Calculated properties

PBE predicts that InGaSe2 (I222) has a V/N of 26.6 Å3/atom.
PBE+U predicts that Rb3CoNi2F9 (P63/mmc) has a V/N of 14.9 Å3/atom.
EAM (force field) gives TaAg3 (Pm-3m) (uniaxial strain ε = -3% along [111]) a V/N of 16.9 Å3/atom.
PBEsol predicts that NaV2O5 (Cmcm) has a V/N of 14.1 Å3/atom. In experiments on NaV2O5 (Pmmn), the volume is 12.12 Å³/atom (diffraction).
rev-vdW-DF2 predicts that HfSnNbSe6 (P3m1) has a V/N of 24.2 Å3/atom.
PBE gives t-Te a V/N of 34.5 Å3/atom. Measurements on it find a volume of 33.94 Å³/atom (diffraction).
PBE+U predicts that Ni2Tc2O7 (I41/amd) has a V/N of 11.3 Å3/atom.
LDA gives cubic PbZrO3 a V/N of 13.9 Å3/atom. In experiments on PbZrO3 (Pbam), the volume is 14.27 Å³/atom (100 K, diffraction).
r²SCAN predicts that Ta4WTi2C7 (Cm) has a V/N of 10.8 Å3/atom.
PET-OMAD-S (machine-learned potential) gives TiO2 (P42/nmc) a V/N of 9.6 Å3/atom. Experimentally, TiO2 (P42/mnm) has a volume of 10.41 Å³/atom (diffraction).
AM05 predicts that TlGaPAs (Pmm2) ((001) plane strained biaxially by +1.5%) has a V/N of 25.8 Å3/atom.
r2SCAN+rVV10 predicts that LaGaAl2O6 (R3) has a V/N of 10.3 Å3/atom.
PBEsol predicts that α-NaAlO2 (R-3m) (+0.5% uniaxial strain along [1-100]) has a V/N of 9.5 Å3/atom.
r²SCAN gives Heusler ZrCo2Sn a V/N of 15.3 Å3/atom. Experimentally, it has a volume of 15.13 Å³/atom (diffraction).
RPBE gives 3C-SiC (F-43m) a V/N of 10.7 Å3/atom. When it is measured, the volume is 10.35 Å³/atom (diffraction).
PBEsol predicts that HfZrO4 (Pc) (uniaxial strain ε = +2.4% along [010]) has a V/N of 11.2 Å3/atom.
PBEsol gives w-BN (P63mc) (-3% biaxial strain in the (0001) plane) a V/N of 5.6 Å3/atom. When unstrained BN (F-43m) is measured, the volume is 5.91 Å³/atom (diffraction).
PBE predicts that SnGeO4 (Pmn21) has a V/N of 11.2 Å3/atom.
PBEsol gives V3PdCu3Mg (P4mm) a V/N of 13.2 Å3/atom.
r²SCAN predicts that Na2GeO3 (Cmc21) ((001) plane strained biaxially by -1.5%) has a V/N of 13.5 Å3/atom. As measured, unstrained Na2GeO3 (Cmc21) has a volume of 13.78 Å³/atom (diffraction).
SevenNet-l3i5 (machine-learned potential) predicts that Li2AgHF2 (P-3m1) ((0001) plane strained biaxially by -2.25%) has a V/N of 10.4 Å3/atom.
Stillinger-Weber (force field) gives wurtzite CdTe (P63mc) a V/N of 34.0 Å3/atom. As measured, CdTe (F-43m) has a volume of 34.01 Å³/atom (diffraction).
PBEsol gives Ge2Si (P3m1) (uniaxial strain ε = -1.5% along [11-20]) a V/N of 21.7 Å3/atom.
MACE-MPA-0 (machine-learned potential) gives SrSnO3 (Pm-3m) (at 20 GPa) a V/N of 12.5 Å3/atom. Experiment gives SrSnO3 (Pnma) at ambient pressure a volume of 13.07 Å³/atom (diffraction).